DFT results

Task: estimate the MACE-MPA-0 (machine-learned potential) result for Pb3GeSn2 (space group P3m1).
Answer: volume 37 Å³/atom

Task: estimate the DFT-LDA result for CaMnRuSi2 (space group I-4m2) (spins parallel).
Answer: volume 16 Å³/atom

Task: estimate the r2SCAN+rVV10 result for magnesium indium nitride (MgInN) (space group P4/nmm, No. 129).
Answer: volume 16 Å³/atom

When C16H8Br8GaS4Se8 (C2/c) is measured, the volume is 19.03 Å³/atom (293 K, diffraction).
Q: What does r2SCAN+D3(BJ) give for C16H8Br8GaS4Se8 (space group C2/c, No. 15)?
A: The volume is 19 Å³/atom.

Q: What does hybrid DFT (HSE06) give for intermetallic TiAl7 (space group Fm-3m, No. 225) (-1% biaxial strain in the (001) plane)?
A: The volume is 16 Å³/atom.

Task: estimate the DFT (PBEsol) result for TaWNiAl (space group F-43m).
Answer: volume 15 Å³/atom

Measurements on Ca2CrN3 (P-1) find a volume of 13.78 Å³/atom (173 K, diffraction).
Task: estimate the DFT (PBEsol) result for calcium chromium nitride (Ca2CrN3) (space group P-1, No. 2).
Answer: volume 13 Å³/atom

Q: What does PBEsol+U give for UCa2Sb2O10 (space group C2/m, No. 12)?
A: The volume is 14 Å³/atom.

Q: What does HSE06+D3 give for zirconium platinum sulfide (ZrPt2S6) (space group C2/m, No. 12)?
A: The volume is 20 Å³/atom.

Task: estimate the DFT-LDA result for tungsten iridium oxide (WIrO4) (space group Cmmm, No. 65) (+0.5% biaxial strain in the (100) plane).
Answer: volume 11 Å³/atom

When CdSe (P63mc) is measured, the volume is 28.05 Å³/atom (diffraction).
Q: What does WC give for CdSe (space group Fm-3m)?
A: The volume is 22 Å³/atom.

Q: What does DFT-LDA give for strontium zinc silicide (Sr3Zn4Si2) (space group C2/m, No. 12) (+0.75% biaxial strain in the (001) plane)?
A: The volume is 23 Å³/atom.